Simulation summary

formula & space group & measured & theory & result \\
\hline
Th3Pt4Sb4 & P-43m & - & HSE06 & theoretical least direct gap 1.21 eV \\
high-cristobalite aluminium phosphate & - & - & HSE06 & theoretical least direct gap 7.13 eV \\
rhombohedral strontium orthoborate & R$\bar{3}$c & - & HSE06 & theoretical least direct gap 6.45 eV \\
MgAl2S4 & Pc & MgAl2S4 (Pnma): optical gap 4.33 eV (at 13 K, by optical absorption, on a single crystal) & r2SCANh & theoretical least direct gap 5.07 eV; density 2.20 g/cm³; energy above competing phases 7 meV/atom \\
triclinic W$_2$TiO$_7$ & P$\bar{1}$ & - & HSE06+D3 & theoretical least direct gap 0.42 eV; density 7.94 g/cm³ \\
rhombohedral AlBe$_2$F$_7$ & R$\bar{3}$ & - & r2SCAN & theoretical least direct gap 9.24 eV \\
tetragonal MgBO$_2$F & I$\bar{4}$2m & - & r2SCAN & theoretical least direct gap 4.99 eV \\
chalcopyrite CuAlSe2 & I-42d & band gap 2.7 eV, band gap 2.7 eV (chalcopyrite, direct) & HSE06 & theoretical least direct gap 2.28 eV; theoretical band gap with spin-orbit coupling 2.24 eV \\